DFT results

[GFN1-xTB (tight binding)] Ti₄VN₅ (space group R-3m, no. 166): elastic stiffness coefficient c44 = 103.6 GPa, Poisson's ratio (Voigt–Reuss–Hill average) = 0.311, longitudinal wave speed cL in a polycrystal = 7.708 km/s, polycrystalline transverse sound velocity = 4.037 km/s, Debye temperature from elastic wave velocities = 655.1 K
[PW91] Ba₂ZrSnO₆ (space group P4/mmm, no. 123), ordered P4/mmm structure with 33% unlike-atom pairs: calculated bandgap = 2.18 eV; vs measured: BaZr0.5Sn0.5O3 (alloy, Pm-3m): band gap 4.2 eV (UV-vis diffuse reflectance at room temperature)
[PBEsol] AlNbO₄ (space group P-4m2, no. 115) (remark: doubtful: it includes the strain energy of another functional's geometry): heat of formation = -2.78 eV per atom
[LDA] CuInSn (space group Cm, no. 8): average distance from the Cu site to its 8 nearest neighbors = 2.708 Å
[r2SCAN+SOC] Ta₃Nb₂VN₆ (space group P3, no. 143), +2.4% (0001) biaxial strain, out-of-plane dimension fixed: mean density of states in a window of roughly ±0.4 eV centred on EF = 0.148 states/eV per atom
[WC] Ti3V2N5 (space group Immm) (remark: doubtful: it includes the strain energy of another functional's geometry): heat of formation = -1.86 eV per atom
[SevenNet-l3i5 (machine-learned potential)] WTi2VSi4 (space group Pmm2), -1.5% biaxial strain in the (001) plane (remark: doubtful: it relaxed to a cell whose proportions differ from the given one's by over 8%): strain energy Es = 5.835 meV/atom, avg. in-plane stress (+ = tension) = -4.315 GPa
[PBE] Li2V4O11 (space group C2/m): mass density = 3.291 g/cm3, average distance from each atom to its closest neighbor = 1.738 Å, a-axis lattice constant = 15.15 Å, b = 3.486 Å, unit-cell edge length c = 9.158 Å, angle β between the conventional lattice vectors a and c = 124.8 °
[MS2] TaS₂, atomically thin sheet: work function φ = 6.06 eV
[PBE] CrMoC₂ (space group P4/mmm, no. 123): total magnetic moment per atom = 0.48 μ_B/atom
[HSEsol] CsLiMn₃O₆ (space group C2, no. 5): largest atomic spin magnetic moment = 3.687 Bohr magnetons
[PBE+U] LuNi₂O₄ (space group C2/m, no. 12): total magnetic moment per atom = 0.44 μ_B/atom
[r2SCAN] HfTaNbN₃ (space group Cm, no. 8): mean density of states in a window of roughly ±0.4 eV centred on EF = 0.319 states/eV per atom
[SevenNet-0 (machine-learned potential)] ErZrC₂ (space group R-3m, no. 166): lowest zone-center optical phonon frequency (negative if imaginary) = 141.6 1/cm
[MACE-MPA-0 (machine-learned potential)] Sc₃Ga₂AlN₆ (space group P3m1, no. 156), +3% (0001) biaxial strain, out-of-plane dimension fixed: strain energy Es = 21.03 meV/atom, avg. in-plane stress (+ = tension) = 8.277 GPa
[PBEsol] AlCu (space group P2₁/m, no. 11), (010)-plane biaxial strain: +1%: V/N = 13.6 Å^3/atom; vs measured: unstrained AlCu (C2/m): volume 14.03 Å³/atom (diffraction)